At the TPSS level, titanium(IV) oxide (Fd$\bar{3}$m, cubic) (ε_[001] = -0.8%, uniaxial) shows a calculated smallest direct gap of 3.473 eV. Experimentally, unstrained TiO2 (anatase, I41/amd) has a smallest direct gap of 3.98 eV (experiment quoted from earlier work).

According to GW (G0W0@PBE), TaNbO$_{5}$ (Pm, monoclinic) (ε_[001] = +2%, uniaxial) has a calculated smallest direct gap of 4.240 eV.

At the WC level, ZrAl3-type MnPd$_{3}$ shows a density of states within about 0.2 eV of the Fermi level of 0.896 states/eV per atom, a spin polarisation near the Fermi level of -0.47 % and a largest spin moment on one atom of 4.021 μB. Experimentally, MnPd3 (I4/mmm) has an ordered moment of 4.1 μB (tetragonal, for Mn, 77 K).

According to RPBE, a 2D sheet of MnFeBr$_{4}$ (ε$_{yy}$ = +4%, other strain components zero, y in-plane and ⊥ shortest lattice vector) (remark: doubtful: it includes the strain energy of another functional's geometry) has an energy relative to the unstrained cell of -13.60 meV/atom.

At the r2SCAN meta-GGA level, VMo3N4 (P-3m1) (+2% biaxial strain in the (0001) plane) shows a density of states within about 0.2 eV of the Fermi level of 0.421 states/eV per atom, an energy relative to the unstrained cell of 15.89 meV/atom and a mean in-plane stress, positive in tension of 12.90 GPa.

According to DFT (PBE), ordered Sn$_{0.5}$Ge$_{0.25}$Si$_{0.25}$O$_{2}$ (Imm2, orthorhombic) (under biaxial strain of -3.6% in the (001) plane, other dimensions fixed) has a mean distance to the nearest neighbour of 1.844 Å, a shortest distance from Si to its first shell of neighbours of 1.753 Å and a longest distance from Si to its first shell of neighbours of 1.885 Å.

At the r2SCAN meta-GGA level, Ru$_{9}$Pt (P$\bar{6}$m2, hexagonal) (external pressure of 3 GPa) shows a lattice constant a of 2.703 Å, a lattice constant c of 21.43 Å, a density of 13.53 g/cm³, a mean distance to the nearest neighbour of 2.620 Å, a shortest distance from Ru to its first shell of neighbours of 2.586 Å and a longest distance from Ru to its first shell of neighbours of 2.765 Å.

According to PET-OMat-S (machine-learned potential), Ni$_{3}$Ga$_{4}$ (C2/m, monoclinic) has an energy of formation of -0.27 eV/atom.

At the DFT (PBE) level, trigonal barium silicide (applied [11$\bar{2}$0]–[0001] shear of +4.5%) (remark: doubtful) shows a mean Fermi velocity of 5.439 10⁵ m/s.

At the DFT (PBEsol) level, ordered Ca$_{0.5}$Sr$_{0.5}$SnO$_{3}$ (Fm$\bar{3}$m, cubic) shows a transverse speed of sound in a polycrystal of 3.973 km/s and an elastic Debye temperature of 556.6 K.

At the SevenNet-l3i5 (machine-learned potential) level, ordered Hf$_{0.5}$Ti$_{0.5}$O$_{2}$ (Cmmm, orthorhombic) shows an energy relative to the Pc structure of 29.71 meV/atom.

According to SCAN, VCrSe$_{2}$ (C2/m, monoclinic) has a density of states within about 0.4 eV of the Fermi level of 0.289 states/eV per atom and a largest spin moment on one atom of 3.661 μB.

At the DFT (PBEsol) level, In$_{2}$NP (P3m1, trigonal) shows a lattice constant a of 3.817 Å, a lattice constant c of 6.378 Å, a density of 5.666 g/cm³ and a mean distance to the nearest neighbour of 2.265 Å.

According to PBE0@PBE, wurtzite CdS (P63mc) has a calculated smallest direct gap of 2.870 eV. Measurements on it find a band gap of 2.4 eV (greenockite).

According to r2SCAN meta-GGA, molybdenum monophosphide (P$\bar{6}$m2, hexagonal) (biaxially strained by +1.2% in the (0001) plane) has a density of states within about 0.2 eV of the Fermi level of 0.404 states/eV per atom, a mean Fermi velocity of 6.022 10⁵ m/s, an energy relative to the unstrained cell of 4.940 meV/atom and a mean in-plane stress, positive in tension of 4.661 GPa.

At the PET-OMAD-S (machine-learned potential) level, InAu2Sb3 (P3m1) (remark: without LO-TO splitting) shows a top optical phonon of 169 cm-1.

At the DFT (PBEsol) level, SiSn (Fm-3m) shows a volume of 21.7 Å³/atom.

At the DFT (PBE) level, ZnCuRh4O8 (F-43m) (-3.6% biaxial strain in the (111) plane) shows a volume of 11.1 Å³/atom.

According to rigid-ion Morse (force field), ordered Mg$_{0.5}$Zn$_{0.5}$O (Pm, monoclinic) (biaxially strained by -1.5% in the (001) plane) has a volume of 11.7 Å³/atom.

At the DFT (PBE) level, SrAl$_{2}$ZrO$_{6}$ (R32, rhombohedral) shows a volume of 10.6 Å³/atom.

At the DFT-LDA level, AgCuCr$_{2}$Se$_{4}$ (Cm, monoclinic) (biaxially strained by +1% in the (001) plane) shows a largest spin moment on one atom of 2.843 μB, an energy relative to the unstrained cell of 1.521 meV/atom and a mean in-plane stress, positive in tension of 1.341 GPa.

According to revPBE, vanadium diboride (P6/mmm, hexagonal) (at the lattice parameters of TiB$_{2}$) has a density of states within about 0.2 eV of the Fermi level of 0.542 states/eV per atom and a mean Fermi velocity of 4.034 10⁵ m/s.

At the DFT (PBE) level, yttrium oxyorthogermanate (C2/c, monoclinic) (biaxially strained by -0.8% in the (001) plane) shows a volume of 14.5 Å³/atom. In the lab, unstrained Y2GeO5 (C2/c) shows a volume of 14.09 Å³/atom (300 K, diffraction).

According to DFT (PBE), palladium monoselenide (P6$_{3}$/mmc, hexagonal) (remark: doubtful: it includes the strain energy of another functional's geometry) has an energy relative to the P42/m structure of 36.97 meV/atom.